Calculated properties

Calculations on Ga₄PAs₂Sb (space group No. 156) with GGA-PBEsol yield a C44 of 31.79 GPa, a νH of 0.259, a Vickers hardness predicted by an empirical model of 5.693 GPa, a longitudinal sound speed in the polycrystalline material of 4.742 km s⁻¹, a transverse sound velocity vt of the polycrystalline aggregate of 2.705 km s⁻¹ and a Debye temperature from elastic constants of 312.8 K.
Calculations on fcc Pt with LDA yield a C44 of 78.50 GPa, a νH of 0.397, a longitudinal sound speed in the polycrystalline material of 4.264 km s⁻¹, a transverse sound velocity vt of the polycrystalline aggregate of 1.761 km s⁻¹ and a Debye temperature from elastic constants of 241.9 K. In experiments on Pt (Fm-3m), the C44 is 77 GPa (fcc), the Poisson's ratio is 0.377 (293 K), the longitudinal speed of sound is 4.08 km/s (polycrystal), the transverse speed of sound is 1.76 km/s (polycrystal) and the Debye temperature is 225 K (fcc, 298 K).
Calculations on InGa₂PBi₂ (space group No. 119) with MACE-MPA-0 (machine-learned potential) (remark: doubtful: it relaxed to a cell whose proportions differ from the given one's by over 8%) yield a C44 of 10.71 GPa, a νH of 0.397, a longitudinal sound speed in the polycrystalline material of 2.939 km s⁻¹, a transverse sound velocity vt of the polycrystalline aggregate of 1.212 km s⁻¹ and a Debye temperature from elastic constants of 131.1 K.
Calculations on Ge₄TeSe₃ (space group No. 160) with GGA-PBEsol yield a C44 of 39.96 GPa, a νH of 0.225, a longitudinal sound speed in the polycrystalline material of 3.911 km s⁻¹, a transverse sound velocity vt of the polycrystalline aggregate of 2.329 km s⁻¹ and a Debye temperature from elastic constants of 270.0 K.
With MACE-MPA-0 (machine-learned potential), we obtain for InFeCo₂ (space group No. 123) a C44 of 102.8 GPa, a νH of 0.285, a longitudinal sound speed in the polycrystalline material of 5.243 km s⁻¹, a transverse sound velocity vt of the polycrystalline aggregate of 2.873 km s⁻¹ and a Debye temperature from elastic constants of 400.8 K.
With SevenNet-0+D3(BJ) (machine-learned potential), we obtain for Zn₆MgO₇ (space group No. 160) a C44 of 31.21 GPa.
Calculations on Cd₂AuPtGe₂ (space group No. 166) with SevenNet-l3i5 (machine-learned potential) yield a C44 of 7.37 GPa.
Calculations on CsCl-type AlPd with r²SCAN yield a C44 of 92.33 GPa, a Tm of 1787 K, a νH of 0.346, a longitudinal sound speed in the polycrystalline material of 5.681 km s⁻¹, a transverse sound velocity vt of the polycrystalline aggregate of 2.753 km s⁻¹ and a Debye temperature from elastic constants of 380.2 K. Measurements on it find a melting point of 1918 K.
With GGA-PBEsol, we obtain for Ti (space group No. 225) a C44 of 60.25 GPa.
With GGA-PBEsol, we obtain for CaAl2S4 (space group Fd-3m) a C44 of 31.89 GPa and a νH of 0.408.
Calculations on rock-salt TiN with PW91 yield a C44 of 166.1 GPa, a νH of 0.224, a longitudinal sound speed in the polycrystalline material of 9.967 km s⁻¹, a transverse sound velocity vt of the polycrystalline aggregate of 5.945 km s⁻¹ and a Debye temperature from elastic constants of 920.2 K. Measurements on TiN (Fm-3m) find a C44 of 163 GPa (cubic), a Poisson's ratio of 0.222 (ceramic, hot isostatically pressed at 180 MPa, about 99.3% dense, vibrating discs), a longitudinal speed of sound of 9.4 km/s (Brillouin scattering), a transverse speed of sound of 5.72 km/s (Brillouin scattering) and a Debye temperature of 636 K (rock-salt (B1)).
With PET-OMat-S+D3(BJ) (machine-learned potential), we obtain for GaInSeTe (space group No. 187) a C44 of 9.45 GPa and a νH of 0.264.